Ta₂W₂Mo₃ [No. 12], -2.4% biaxial strain parallel to (001), zero out-of-plane strain by BLYP → density of states within about 0.2 eV of the Fermi level 0.458 states/eV per atom
Pb₂SSe [No. 25] by DFT (PBEsol) → volume 27.0 Å³/atom
TaFeSb [No. 216], in the unit cell of VFeSb by DFT (r2SCAN) → magnetic moment 0.00 μB/atom
MoRu [No. 164] by DFT (PBE) → calculated band gap 0.00 eV [experiment: Mo0.5Ru0.5 (alloy): band gap 0 eV (a metal, no gap)]
Sr6CN2Te [P4/mmm] by DFT (PBEsol) (remark: without LO-TO splitting) → highest zone-center phonon 451 cm-1
HfTiSe₂Te₂, 2D slab, +2.4% in-plane uniaxial strain perpendicular to the shortest lattice vector, other dimensions fixed by DFT (PBEsol) → density of states within about 0.2 eV of the Fermi level 0.266 states/eV per atom
Bi2Te3, sheet by DFT (r2SCAN) (remark: without LO-TO splitting) → highest zone-center phonon 147 cm-1
PbGeSe₃ [No. 156], +1.5% biaxial strain parallel to (0001) by r2SCAN+rVV10 (remark: doubtful: it relaxed to a cell whose proportions differ from the given one's by over 8%) → density of states within about 0.2 eV of the Fermi level 0.301 states/eV per atom, energy relative to the unstrained cell 2.362 meV/atom, mean in-plane stress, positive in tension 0.979 GPa
RhCoAl2 [P4/mmm] by DFT (PBEsol) → magnetic moment 0.05 μB/atom
MgZnO₂ [No. 8], +2.4% uniaxial deformation along [010] by DFT (PBE) → hole mass (harmonic mean over directions) 0.926 m_e
Si2N2O [Cmc21] by DFT-LDA (remark: doubtful: it includes the strain energy of another functional's geometry) → formation energy -1.91 eV/atom [experiment: formation enthalpy -888 kJ/mol (powder, 298.15 K, Knudsen-cell mass spectrometry)]
BaPd₂As₂ [No. 12] by PET-OMat-S (machine-learned potential) → formation energy -0.74 eV/atom
thortveitite (Sc2Si2O7) [C2/m], +2% biaxial strain in the (001) plane by DFT (PBE) → electron effective mass 2.14 m_e
MoCrSb4 [P2/m], -0.5% biaxial strain in the (001) plane by DFT (PBEsol) → density of states within about 0.4 eV of the Fermi level 0.803 states/eV per atom, largest spin moment on one atom 2.525 μB, energy relative to the unstrained cell 0.626 meV/atom, mean in-plane stress, positive in tension -0.770 GPa
WPtS4 [P2/m], at 0.5 GPa by r2SCAN+rVV10 → longest distance from W to its first shell of neighbours 2.426 Å, change in volume -1.340 %
Li₃PS₄ (lithium tetrathiophosphate) [No. 121], P = 2.5 GPa by DFT (PBEsol) → hole mass (harmonic mean over directions) 1.139 m_e
Cu3Au-type TiPt₃, -0.5% biaxial strain parallel to (110) by DFT (PBEsol) (remark: doubtful: the k-mesh, or the interpolation on it, may be too coarse) → density of states within about 0.2 eV of the Fermi level 0.368 states/eV per atom
GeSi2 [C2/m], +3% biaxial strain in the (001) plane by hybrid DFT (HSE06) → calculated smallest direct gap 1.498 eV
PtCo₅Si₃ [No. 38] by DFT (PBEsol) → density of states within about 0.2 eV of the Fermi level 0.962 states/eV per atom, spin polarisation near the Fermi level -57.69 %, largest spin moment on one atom 1.103 μB
SnSiGe₂ [No. 115], -3% [100] uniaxial strain, lateral dimensions fixed by DFT (PBE) (remark: without LO-TO splitting) → highest zone-center phonon 366 cm-1
ZnSc₂GeO₆ [No. 187] by DFT (PBEsol) → electron effective mass 0.41 m_e
NbPt₃S₆Se₂ [No. 10], -2% biaxial strain parallel to (100) by GFN1-xTB (tight binding) → volume 16.9 Å³/atom
GeSiO₄ [No. 8], -2% biaxial strain parallel to (100) by DFT (PBEsol) → electron effective mass 0.65 m_e
W₄MoN₅ [No. 8], P = 8 GPa by LDA (VWN) → calculated band gap 0.00 eV
SnSi4Ge5 [I-4], -1% uniaxial strain along [100] by GFN1-xTB (tight binding) → calculated smallest direct gap 0.859 eV
Na3As-type Rb3As [P63/mmc], +1% biaxial strain in the (0001) plane by PBE+D4 → volume 45.7 Å³/atom
GaBN₂ [No. 160], P = 20 GPa by DFT (r2SCAN) → change in volume -6.826 %
WMo3O12 [Pm], +2.4% biaxial strain in the (001) plane, other dimensions held by DFT (PBEsol) → calculated smallest direct gap 2.458 eV
InGaSe₃ [No. 148] by DFT (PBE) (remark: without LO-TO splitting) → highest zone-center phonon 200 cm-1
YGaAl2N4 [P-42m] by DFT (PBEsol) → elastic constant C13 140.0 GPa, elastic constant C33 221.6 GPa, elastic constant C44 74.55 GPa
NbRu₂Al [No. 225] by PET-OMat-S (machine-learned potential) → shear modulus (Hill average) 113.4 GPa, Young's modulus (Hill average) 291.2 GPa, elastic constant C11 382.2 GPa, elastic constant C12 145.5 GPa, elastic constant C44 110.2 GPa, Poisson's ratio (Hill average) 0.284
CuAlI₄, 2D slab, in-plane εxx = εyy = +1% by HSE03 → calculated smallest direct gap 1.787 eV